With PBE, we obtain for B1 HfC a DOS within ~0.4 eV of E_F of 0.145 states/eV per atom. With LDA, we obtain for Sn2VNb5 (P-4m2, tetragonal) (remark: doubtful) a DOS within ~0.4 eV of E_F of 1.135 states/eV per atom. With LDA (VWN), we obtain for C15 Co2Zr (Fd-3m, cubic) a DOS within ~0.4 eV of E_F of 1.268 states/eV per atom. Calculations on a tin substitutional on germanium (Sn(Ge)) in ordered PtGe0.5Si0.5 (Pmma, orthorhombic) (1 in 8) with LDA (remark: doubtful) yield a DOS within ~0.4 eV of E_F of 0.215 states/eV per atom. Calculations on romarchite (SnO) with LDA yield a DOS within ~0.4 eV of E_F of 0.045 states/eV per atom. With r2SCAN, we obtain for Zn3Al (P6_3/mmc, hexagonal) a DOS within ~0.4 eV of E_F of 0.289 states/eV per atom. With LDA, we obtain for a neutral missing tellurium atom (V(Te)) in CrSeTe (P3m1, trigonal) (27-atom cell) a DOS within ~0.4 eV of E_F of 0.519 states/eV per atom, a near-E_F spin polarization of 59.69 %, a total spin magnetic moment of the cell of 21.64 μ_B and a largest single-site spin moment (m_max) of 3.004 μ_B. With RPBE, we obtain for AlB2-type TiB2 (P6/mmm, hexagonal) a DOS within ~0.4 eV of E_F of 0.130 states/eV per atom. With PBE, we obtain for a neutral missing titanium atom (V(Ti)) in TiBe12 (I4/mmm, tetragonal) (52-atom cell) a DOS within ~0.4 eV of E_F of 0.207 states/eV per atom. Calculations on Fe2P (P-62m) with PBE yield a DOS within ~0.4 eV of E_F of 0.938 states/eV per atom, a near-E_F spin polarization of -52.07 % and a largest single-site spin moment (m_max) of 2.210 μ_B. As measured, it has an ordered moment of 1.7 μB (single crystal, for Fe, 77 K, polarized neutron diffraction at liquid-nitrogen temperature). Calculations on an arsenic substitutional on selenium (As(Se)) (next to 3 Ga) in Ga2InScSe6 (P-3m1, trigonal) (1 in 18) with r2SCAN+SOC yield a DOS within ~0.4 eV of E_F of 0.254 states/eV per atom. With PBE+D3(BJ), we obtain for a nitrogen substitutional on oxygen (N(O)) (3-fold site) in ZnAu2SiO4 (P-3m1, trigonal) (25% N) (remark: doubtful) a DOS within ~0.4 eV of E_F of 0.391 states/eV per atom. Calculations on WReS2Te2 (Pm) with r2SCAN+rVV10 yield a DOS within ~0.4 eV of E_F of 0.379 states/eV per atom, a near-E_F spin polarization of 10.33 % and a largest single-site spin moment (m_max) of 0.502 μ_B. With r2SCAN, we obtain for Bi substituting for Se (next to 2 Hf and 1 Ta) in a sheet of HfTaSe4 (12.5% Bi) a DOS within ~0.4 eV of E_F of 0.368 states/eV per atom. With PBEsol, we obtain for In2Ga2AsN3 (Pm) a DOS within ~0.4 eV of E_F of 0.118 states/eV per atom and an alloy formation enthalpy from the Pmc21 parent compounds InGaN2 and InGaAs2 of 216.1 meV per atom. With rev-vdW-DF2, we obtain for WNbSe2Te2 (P3m1, trigonal) a DOS within ~0.4 eV of E_F of 0.467 states/eV per atom. With LDA, we obtain for a neutral missing silicon atom (Va(Si)) (next to 3 Mo, 5 Si and 2 W) in Mo2WVSi8 (I-4m2, tetragonal) (24-atom cell) a DOS within ~0.4 eV of E_F of 0.439 states/eV per atom. Calculations on parkerite-type Bi2Rh3S2 with PBE yield a DOS within ~0.4 eV of E_F of 0.503 states/eV per atom. Calculations on MgCu2-type Al2Ca with r2SCAN yield a DOS within ~0.4 eV of E_F of 0.446 states/eV per atom. Calculations on a bismuth substitutional on selenium (Bi(Se)) (next to 1 Sn and 2 Ti) in SnTiSe4 (P2/m, monoclinic) (1 in 16) with r2SCAN yield a DOS within ~0.4 eV of E_F of 0.253 states/eV per atom. Calculations on an oxygen substitutional on nitrogen (O(N)) in ZrHfCN (R3m, rhombohedral) (25% O) with LDA yield a DOS within ~0.4 eV of E_F of 0.253 states/eV per atom. With r2SCAN, we obtain for an arsenic substitutional on germanium (As(Ge)) (next to 5 Ge, 3 Nb and 2 Ta) in NbTa2Ge6 (C222, orthorhombic) (1 in 24) a DOS within ~0.4 eV of E_F of 0.314 states/eV per atom. With PBEsol, we obtain for a neutral N-on-C antisite in Hf2CN (P-3m1) (36-atom cell) a DOS within ~0.4 eV of E_F of 0.284 states/eV per atom. Calculations on a fluorine substitutional on oxygen (F(O)) in TiHfNO (R3m, rhombohedral) (14.3% F) with PBEsol yield a DOS within ~0.4 eV of E_F of 0.438 states/eV per atom. With PBE, we obtain for a nitrogen substitutional on oxygen (N(O)) (next to 1 Ta) in TaFeBa2O6 (P4/mmm, tetragonal) (8.33% N) (remark: doubtful: the average over energy may be far from the value at the Fermi level itself, and can even change the other way) a DOS within ~0.4 eV of E_F of 0.176 states/eV per atom and a near-E_F spin polarization of -19.42 %. With PBEsol, we obtain for Co substituting for Ni (next to 4 In and 8 Ni) in FeNi6In (P4/mmm) (16.7% Co) a DOS within ~0.4 eV of E_F of 0.983 states/eV per atom, a near-E_F spin polarization of -48.03 %, a total spin magnetic moment of the cell of 6.263 μ_B and a largest single-site spin moment (m_max) of 2.763 μ_B. Calculations on TiMoAlC (P-6m2) with PBE yield a DOS within ~0.4 eV of E_F of 0.478 states/eV per atom. With LDA, we obtain for a neutral missing nitrogen atom (V(N)) (next to 5 Ti and 1 Zr) in ordered Zr0.2Ti0.8N (I4/m, tetragonal) (30-atom cell) a DOS within ~0.4 eV of E_F of 0.432 states/eV per atom. Calculations on a tungsten substitutional on molybdenum (W(Mo)) (site 2 of 2) in δ-MoN (P6_3mc, hexagonal) (1 in 16) with PBEsol yield a DOS within ~0.4 eV of E_F of 0.402 states/eV per atom. Calculations on a neutral missing aluminum atom (V(Al)) (next to 11 Al and 1 Ni) in Al7Ni (P-1, triclinic) (32-atom cell) with PBEsol yield a DOS within ~0.4 eV of E_F of 0.432 states/eV per atom. With PBE, we obtain for an indium substitutional on tin (In(Sn)) in ζ′-SnAu5 (1 in 4) (remark: doubtful) a DOS within ~0.4 eV of E_F of 0.285 states/eV per atom. With PBE, we obtain for a neutral Nb vacancy in ScNbInC (P63mc) (32-atom cell) a DOS within ~0.4 eV of E_F of 0.564 states/eV per atom.